Computed values

According to SevenNet-0 (machine-learned potential), ordered KI0.5Br0.5 (P4/mmm, no. 123) (remark: without LO-TO splitting) has a highest zone-center phonon of 125 cm⁻¹.

According to PET-MAD-S 1.6+D3(BJ) (machine-learned potential), MgBrI (P3m1, no. 156) (+1.6% [11-20] uniaxial strain) (remark: without LO-TO splitting) has a highest zone-center phonon of 277 cm⁻¹.

At the DFT-PBE level, YGaAlN3 (Cm) (+1.5% uniaxial strain along [100]) (remark: without LO-TO splitting) shows a highest zone-center phonon of 684 cm⁻¹.

In the lab, AlSb (F-43m) shows a highest zone-centre phonon of 319 cm⁻¹ (infrared reststrahlen reflectivity). At the AM05 level, AlSb (Pa-3, no. 205) (remark: without LO-TO splitting) shows a highest zone-center phonon of 300 cm⁻¹.

According to DFT-PBEsol, CuGa5Se8 (F-43m, no. 216) (remark: without LO-TO splitting) has a highest zone-center phonon of 246 cm⁻¹.

As measured, TiO2 (I41/amd) has a highest zone-centre phonon of 639 cm⁻¹ (anatase, powder, Raman). At the MACE-MPA-0 (machine-learned potential) level, anatase TiO2 (I41/amd) (remark: without LO-TO splitting) shows a highest zone-center phonon of 550 cm⁻¹.

At the DFT (r2SCAN) level, ScAl3C3 (P6_3/mmc, no. 194) (+0.5% [0001] uniaxial strain) (remark: without LO-TO splitting) shows a highest zone-center phonon of 822 cm⁻¹.

At the RPBE level, TiCu2Al (P4/mmm, no. 123) (remark: without LO-TO splitting) shows a highest zone-center phonon of 312 cm⁻¹.

According to PET-OMat-S (machine-learned potential), δ-AuSn (+3% shear deformation between [0001] and [11-20]) (remark: without LO-TO splitting) has a highest zone-center phonon of 153 cm⁻¹.

According to DFT (LDA), TlSe (I4/mcm, no. 140) (remark: without LO-TO splitting) has a highest zone-center phonon of 196 cm⁻¹.

At the PET-OMat-S (machine-learned potential) level, Sc2GaN3 (Immm) (+3.6% uniaxial strain along [100], other dimensions held) (remark: without LO-TO splitting) shows a highest zone-center phonon of 556 cm⁻¹.

At the DFT-PBEsol level, hexagonal close-packed Re (biaxially strained by +1.5% in the (0001) plane) (remark: without LO-TO splitting) shows a highest zone-center phonon of 108 cm⁻¹.

According to DFT-PBE, TiSi3O8 (Immm, no. 71) (remark: without LO-TO splitting) has a highest zone-center phonon of 892 cm⁻¹.

At the PET-OMat-S (machine-learned potential) level, an ultrathin sheet of SnS (biaxially strained in plane by +3%) (remark: without LO-TO splitting) shows a highest zone-center phonon of 299 cm⁻¹.

At the SevenNet-0 (machine-learned potential) level, ordered Hf0.25Zr0.75S2 (P-42m, no. 111) (remark: without LO-TO splitting) shows a highest zone-center phonon of 338 cm⁻¹.

Experimentally, unstrained Ga2S3 (Cc) has a highest zone-centre phonon of 407 cm⁻¹ (powder, Raman scattering). According to DFT-PBE, Ga2S3 (R-3c, no. 167) (at the lattice parameters of In2S3) (remark: without LO-TO splitting) has a highest zone-center phonon of 243 cm⁻¹.

According to PET-OMat-S (machine-learned potential), ReWMoO9 (P2/m, no. 10) (remark: without LO-TO splitting) has a highest zone-center phonon of 903 cm⁻¹.

According to DFT-PBE, ScInSi2O7 (C2, no. 5) (remark: without LO-TO splitting) has a highest zone-center phonon of 1107 cm⁻¹.

According to DFT-PBE, hexagonal perovskite CsMgCl3 (remark: without LO-TO splitting) has a highest zone-center phonon of 362 cm⁻¹.

At the MACE-MPA-0 (machine-learned potential) level, AuCuGa2O4 (P-6m2, no. 187) (remark: without LO-TO splitting) shows a highest zone-center phonon of 638 cm⁻¹.

Experiment gives ZrSiO4 (zircon, tetragonal, I41/amd) at ambient pressure a highest zone-centre phonon of 1008 cm⁻¹ (Raman spectroscopy). At the DFT-PBE level, ZrSiO4 (F-43m, no. 216) (at 5 GPa) (remark: without LO-TO splitting) shows a highest zone-center phonon of 1102 cm⁻¹.

At the PET-MAD-S 1.6 (machine-learned potential) level, TeMoO6 (P4/mmm) (remark: without LO-TO splitting) shows a highest zone-center phonon of 922 cm⁻¹.

According to SevenNet-0 (machine-learned potential), Tl2PbSnF6 (P4/mmm) (remark: without LO-TO splitting) has a highest zone-center phonon of 368 cm⁻¹.

According to DFT-PBEsol, Mg5ZnO6 (Cmmm, no. 65) (biaxially strained by +0.5% in the (001) plane) (remark: without LO-TO splitting) has a highest zone-center phonon of 556 cm⁻¹.

At the PET-MAD-S 1.6+D3(BJ) (machine-learned potential) level, ordered Mo0.5W0.5S2 (P-6m2, no. 187) (biaxially strained by +1% in the (0001) plane) (remark: without LO-TO splitting) shows a highest zone-center phonon of 437 cm⁻¹.

According to PET-MAD-S 1.6 (machine-learned potential), ordered Mg0.5Cd0.5Se (P6_3mc, no. 186) (remark: without LO-TO splitting) has a highest zone-center phonon of 323 cm⁻¹.

According to DFT-PBEsol, LiZnH2 (P4/mmm, no. 123) (remark: without LO-TO splitting) has a highest zone-center phonon of 1329 cm⁻¹.

According to DFT-PBE, ordered K0.5Li0.5Te (P6_3/mmc, no. 194) (at 1 GPa) (remark: without LO-TO splitting) has a highest zone-center phonon of 197 cm⁻¹.

Measurements on unstrained ZnS (F-43m) find a highest zone-centre phonon of 276.9 cm⁻¹ (inelastic neutron scattering at room temperature). At the DFT-PBE level, 8H-ZnS (P6_3mc, no. 186) (under uniaxial strain of +4.5% in the [0001] direction, other dimensions fixed) (remark: without LO-TO splitting) shows a highest zone-center phonon of 302 cm⁻¹.

At the MACE-MPA-0 (machine-learned potential) level, CuAu-ordered In0.5Ga0.5Sb (P-4m2, no. 115) (-1.2% [100] uniaxial strain) (remark: without LO-TO splitting) shows a highest zone-center phonon of 194 cm⁻¹.

In experiments on unstrained LiZnP (F-43m), the highest zone-centre phonon is 363 cm⁻¹ (Raman scattering). At the DFT-PBEsol level, LiZnP (F-43m, no. 216) (biaxially strained by +2% in the (001) plane) (remark: without LO-TO splitting) shows a highest zone-center phonon of 373 cm⁻¹.

According to MACE-MPA-0 (machine-learned potential), Cu2InAlO4 (R-3m, no. 166) (remark: without LO-TO splitting) has a highest zone-center phonon of 709 cm⁻¹.